Simulation summary

Formula  Symmetry  System  experiment  Method  Remark  Result
C15 YAl2  -  -  formation enthalpy = -160.4 kJ/mol, or -0.5542 eV/atom (Calvet calorimetry)  DFT-PBE  -  ΔH_f -0.54 eV atom⁻¹
quartz-type GeO2  -  -  volume = 13.53 Å³/atom (diffraction)  MACE-MPA-0 (machine-learned potential)  -  volume 14.4 A^3/atom
InGa3O6  Cm  +1% biaxial strain in the (001) plane  In0.5Ga1.5O3 (alloy, monoclinic beta-Ga2O3 type (dominant), C2/m): band gap = 4.55 eV (film)  DFT-PBE  -  calculated E_g^dir 1.527 eV
RbScF4  P4/mbm  -  -  DFT (LDA)  doubtful  directionally averaged hole effective mass (harmonic mean) 1.438 m0
Ba3Sc2S6  I4/mmm  -  -  PET-OMAD-S (machine-learned potential)  without LO-TO splitting  highest phonon wavenumber at q = 0 (without LO–TO splitting) 398 cm^-1
CaFCl  F-43m  constrained to the PbFCl lattice  unstrained CaFCl (phase not stated): refractive index = 1.668 (at 589 nm, middle principal value)  AM05  -  orientationally averaged electronic relative permittivity ε_r,∞ 2.629; n_∞ (orientational average) 1.621; birefringence Δn (n_e − n_o) 0.000
Al2PSb  Cm  -  -  DFT (r2SCAN)  -  electronic density of states near the Fermi level (within about 0.2 eV) 0.333 states/eV per atom
MgZnO2  P3m1  -2% (10-10) biaxial strain  -  DFT-PBEsol  doubtful  directionally averaged hole effective mass (harmonic mean) 0.744 m0
Ge3Si5  Cm  under uniaxial strain of +1.5% in the [100] direction  -  DFT-PBEsol  doubtful: the gap is so narrow that the bands may be inverted  directionally averaged hole effective mass (harmonic mean) 0.143 m0
CdCl2  R-3m  ε_biax = +1.5% in the (0001) plane, all other strains zero  unstrained CdCl2 (R-3m): band gap = 6.4 eV (single crystal, near-normal-incidence reflectance)  hybrid DFT (HSE06)  -  calculated VBM–CBM gap 4.49 eV
FeCoB  Ima2  +1.5% (001) biaxial strain  -  DFT-PBEsol  -  a-axis lattice constant 4.211 Å; lattice constant b 5.050 Å; lattice parameter c 4.908 Å; density 7.991 g/cm³; mean NN distance 2.114 Å; shortest Fe–X distance (X in the first shell) 2.130 Å
Rh5B4  P63/mmc  -  volume = 10.72 Å³/atom (diffraction)  DFT (r2SCAN)  -  volume 10.8 A^3/atom
cubic AlP  -  ε_biax = +1.6% in the (111) plane, all other strains zero  -  GLLB-SC  -  directionally averaged hole effective mass (harmonic mean) 0.385 m0
Zr2Al3C4  P63/mmc  +4.5% shear, axes [0001] and [11-20]  -  DFT-PBEsol  -  electronic density of states near the Fermi level (within about 0.4 eV) 0.113 states/eV per atom; strain energy per atom 12.83 meV per atom; shearing stress (τ) 7.712 GPa
CoAgInSb  Pmn21  -  -  DFT-PBE  -  magnetic moment 0.14 μB/atom
ZnGeCl6  -  sheet  -  DFT-PBEsol  -  a-axis lattice constant 6.058 Å; mean NN distance 2.325 Å; distance between the outermost atomic planes 2.694 Å